Calculations on Fe2AlB2 (P4/mbm) with DFT-PBE yield a largest atomic moment of 1.37 μB, a magnetisation of 0.72 T, a size of the spin polarisation at Fermi level of 16 % and a lead of parallel spins over the best other order of 60 meV per magnetic atom. As measured, Fe2AlB2 (Cmmm) has a saturation moment per atom of 0.48 μB (2 K, saturation magnetisation). As measured, Fe2AlB2 (orthorhombic Fe2AlB2 type, Cmmm) has an ordered moment of 1.4 μB (for Fe, neutron powder diffraction).
With r2SCAN+D4, we obtain for Bi₂HgBr₄ (C2/m) a calculated band gap of 0.85 eV.
Calculations on PbV₃O₆(PO₄) (Pna2₁) with hybrid DFT (HSE06) yield a volume of 14.7 Å³/atom.
With r2SCAN+U+rVV10, we obtain for MnNbBr₆ (P312) a volume of 29.1 Å³/atom.
With PBEsol, Reuss's bound at 300 K, we obtain for Ba(OH)₂·H₂O (Pm) a Reuss bulk modulus at 300 K by PBEsol of 27.7 GPa.
With DFT (r2SCAN), we obtain for RbSc₂F₇ (P4/mmm) a density of 2.96 g/cm³, an energy above competing phases of 45 meV/atom and a cohesive energy of 5.51 eV/atom.
With r2SCAN0, we obtain for HBO2 (Cc) a calculated least direct gap of 10.53 eV, a density of 2.67 g/cm³ and an energy above competing phases of 58 meV/atom. Experiment gives HBO2 (cubic, P-43n) a density of 2.487 g/cm³ (single crystal).
With r2SCAN+U, we obtain for Ba2TiSi2O7Te (P4bm) a density of 4.89 g/cm³.
Calculations on LaCl₃ (P6₃/mmc) with DFT (r2SCAN) yield a magnetic moment of 0.00 μB/atom.
Calculations on Sb2O3 (C2) (no spin) with r2SCAN+rVV10 yield a volume of 21.4 Å³/atom. When Sb2O3 (Fd-3m) is measured, the volume is 17.17 Å³/atom (diffraction).
Calculations on ordered Ba₀.₅Sr₀.₅TcO₃ (Fm3̄m) with hybrid DFT (HSE06) yield a largest atomic moment of 1.60 μB, a magnetisation of 0.00 T and a lead of parallel spins over the best other order of -390 meV per magnetic atom.
Calculations on GeV₂O₄ (Fd3̄m) with r2SCAN+U yield a calculated band gap of 1.23 eV.